Calculated properties

1. rhombohedral LiTiN3 (lithium titanium nitride) (space group R-3m), element: N: r2SCAN mean screening shift of N 1s 1.26 eV
2. tetragonal Ag2MgGeSe4 (space group I-42m): r2SCAN density 5.04 g/cm³, energy above competing phases 30 meV/atom, cohesive energy 3.21 eV/atom
3. monoclinic Na2TiO2S (space group C2/c): HSE06 electronic permittivity 3.41, lowest optical vibration at Γ 65 cm⁻¹, highest vibration at Γ, with the longitudinal shift 750 cm⁻¹
4. NaCl-type YSb: r2SCAN calculated band gap 0.0 eV
5. triclinic Ag2ScInF12 (silver scandium indium fluoride) (space group P-1): HSE06 calculated band gap 2.6 eV
6. rhombohedral NaSr2As (sodium strontium arsenide) (space group R-3m): HSE06 formation energy -0.7 eV/atom
7. rhombohedral BaCaTe2S6 (space group R3): r2SCAN magnetic moment 0.0 μB/atom
8. monoclinic Na2CO3 (space group C2/m): r2SCAN (remark: without LO-TO splitting) highest zone-center phonon 1457 cm-1 [measured: Na2CO3 (C2/m): highest zone-centre phonon = 1425 cm⁻¹ (film, 80 K, infrared absorption)]
9. monoclinic IrBrCl2 (space group C2/m): r2SCAN, of the electrons alone birefringence 0.434, refractive index 2.221
10. orthorhombic BaTaO2N (space group Pmc2_1): HSE06 calculated least direct gap 2.64 eV, calculated band gap with spin-orbit coupling 2.52 eV [measured: BaTaO2N (alloy, Pm-3m): band gap = 1.89 eV (diffuse reflectance)]
11. cubic Nb2MoOs intermetallic (space group Fm-3m): r2SCAN formation energy -0.3 eV/atom
12. orthorhombic Cs3CuPdS4 (cesium copper palladium sulfide) (space group Cmc2_1): r2SCANh volume 31 Å³/atom